DFT results

[r2SCAN+rVV10] Si2CN4 (space group Aea2, No. 41), uniaxial strain ε = +0.5% along [010]: cell volume per atom = 13.1 Å^3/atom
[PBEsol] Rh2Cr (space group I4/mmm, No. 139): cell volume per atom = 12.8 Å^3/atom
[r2SCAN] Rh3Cr (space group Pm-3m, No. 221), ε_biax = -1% in the (001) plane (remark: doubtful): cell volume per atom = 13.6 Å^3/atom
[SOGGA11] SnCd2SiP4 (space group I-4, No. 82): cell volume per atom = 23.5 Å^3/atom
[PET-OMat-S (machine-learned potential)] Al2In3N4As (space group Imm2, No. 44): cell volume per atom = 15.8 Å^3/atom
[HSE06] Al2CoNi2Nb (space group Pmma, No. 51): cell volume per atom = 12.3 Å^3/atom
[r2SCAN] In4GaP2As3 (space group R3m, No. 160): cell volume per atom = 26.2 Å^3/atom
[rev-vdW-DF2] ZrMo2O8 (space group P-3m1), +1% uniaxial strain along [11-20]: cell volume per atom = 15.3 Å^3/atom [experiment: unstrained ZrMo2O8 (C2/c): volume 13.00 Å³/atom (diffraction)]
[r2SCAN+SOC] Al4Pt3IrSr2 (space group P-4m2, No. 115): cell volume per atom = 19.3 Å^3/atom
[r2SCAN] cassiterite (tin(IV) oxide): cell volume per atom = 12.1 Å^3/atom [experiment: volume 11.92 Å³/atom (diffraction)]
[MACE-MPA-0 (machine-learned potential)] Sn2PbSrO6 (space group P4/nbm, No. 125): cell volume per atom = 13.8 Å^3/atom
[r2SCAN] Ca3Mo2O7 (space group I4/mmm): cell volume per atom = 12.6 Å^3/atom
[MS-B86bl] PdAuSi4 (space group P4/mmm): cell volume per atom = 17.0 Å^3/atom
[rev-vdW-DF2] Sb2Se5 (space group C2/m): cell volume per atom = 28.1 Å^3/atom
[PET-OMat-S (machine-learned potential)] PbNiLu (space group P63mc, No. 186), P = 4 GPa: cell volume per atom = 19.9 Å^3/atom
[PET-OMAD-S (machine-learned potential)] orthorhombic Cu3AsS4: cell volume per atom = 17.7 Å^3/atom [experiment: volume 18.46 Å³/atom (diffraction)]
[HSE06] SrCaSnO4 (space group Cmcm): cell volume per atom = 14.3 Å^3/atom
[HSE06] HfPd (space group P4/nmm), +3% biaxial strain in the (110) plane: cell volume per atom = 19.1 Å^3/atom
[vdW-DF-C09] BaTiO3 (space group Amm2): cell volume per atom = 12.8 Å^3/atom [experiment: volume 12.87 Å³/atom (diffraction)]
[PET-MAD-S 1.6 (machine-learned potential)] Sn3Ge3Si2 (space group R3m, No. 160): cell volume per atom = 26.5 Å^3/atom
[MACE-MPA-0 (machine-learned potential)] Nb3TiC2P2 (space group P3m1, No. 156): cell volume per atom = 13.4 Å^3/atom
[SevenNet-0 (machine-learned potential)] AlGaNi2CoFeHf2 (space group Pmm2, No. 25): cell volume per atom = 13.8 Å^3/atom
[PET-OMAD-S (machine-learned potential)] In5Te6 (space group C2/m, No. 12), ε_biax = -3% in the (010) plane: cell volume per atom = 28.9 Å^3/atom
[PET-OMAD-S (machine-learned potential)] Hg2PbBi5 (space group Cm), +1.6% biaxial strain in the (010) plane: cell volume per atom = 29.4 Å^3/atom